DFT results

tetragonal YAg2 (space group I4/mmm) | PW91 | density of states within about 0.2 eV of the Fermi energy 0.397 states/eV per atom | mean carrier speed at the Fermi energy 5.845 10⁵ m/s
ZrGeO4 (space group Cmmm) | HSE06@PBE | calculated E_g 3.08 eV
tetragonal Al3As2Bi (space group I-4m2) | PET-OMat-S (machine-learned potential) | volume 26.6 Å³/atom
rock salt lead telluride (space group Fm-3m), (001) surface plane, 6.6 Å thick layer | HSE06@PBE | calculated smallest valence-to-conduction band gap at the same k-point 1.684 eV [measured: bulk PbTe (rocksalt, Fm-3m): smallest direct gap 0.32 eV (300 K)]
orthorhombic Y2Sc3AlIn2N8 (space group Pmm2) | GGA-PBE | calculated density 5.712 g/cm³ | average nearest-neighbor distance ⟨d_NN⟩ 2.257 Å | cell length a 3.246 Å | lattice parameter b 4.682 Å | lattice parameter c 13.03 Å | mean bond length at the In site for 6-fold coordination 2.367 Å
trigonal WSSe (space group P-3m1), nanosheet, 4L | PET-OMat-S+D3(BJ) (machine-learned potential) | cleavage energy E_cl 0.60 J m-2
tetragonal RuNiSi4 (space group P4/mmm), (101) surface plane, 12.8 Å thick layer | PW91 | calculated E_g 0.00 eV
tetragonal NbP (niobium phosphide) (space group I4_1md), (110) surface plane, 3.5 Å thick layer | PBEsol0 | calculated E_g 0.00 eV [measured: bulk NbP (non-centrosymmetric tetragonal, I41md): band gap 0 eV (metallic, no gap)]
TaRu3 (space group Pm-3m), neutral O interstitial, 32-atom cell, Ta-rich | GGA-PBEsol | formation enthalpy -1.49 eV
orthorhombic BP (boron phosphide) (space group Imm2), neutral B(P), biaxial ε_∥ = -1.2% on (110), 32 atoms/cell | GGA-PBEsol | average outward breathing displacement of the defect's nearest neighbours -0.141 Å | maximum host-atom displacement Δr_max 0.141 Å
cubic Te3Se5 (space group Pm-3m) | PET-OMAD-S (machine-learned potential) | G_H 19.76 GPa | modulus of elasticity (Hill average) 54.16 GPa | C11 131.2 GPa | C12 39.09 GPa | C44 10.28 GPa | highest zone-center phonon frequency of the computed cell 184.2 cm-1
orthorhombic KHg2 (space group Imma), Sr(K), 1 out of 8 | r²SCAN | cell length a 5.149 Å | lattice parameter b 7.919 Å | lattice parameter c 9.082 Å | avg. dopant–NN distance (16 neighbors) 3.787 Å | relative change in volume per atom -2.068 %
ZB indium arsenide, (110) surface plane, 6.6 Å thick layer | GGA-PBE | E_vac − E_VBM 4.91 eV [measured: ionisation energy 5.31 eV (single crystal, (110) face, 2.5e+15 carriers per cm³, 300 K, photoelectric emission)]
trigonal CdZn5O6 (space group P3m1), P(O) (site 4 of 6), 1 out of 24 | GGA-PBE | cell length a 3.348 Å | lattice parameter c 16.58 Å | avg. dopant–NN distance (4 neighbors) 2.262 Å | relative change in volume per atom 2.375 %
trigonal CdZnSSe (space group P3m1), neutral S(i), vs. pure elements, 36 atoms/cell | r²SCAN (remark: doubtful: it includes the strain energy of another functional's geometry) | formation enthalpy 0.73 eV
CdCl2 (space group R-3m), sheet, 1 layer | r2SCAN+D4 | E_vac − E_VBM 8.36 eV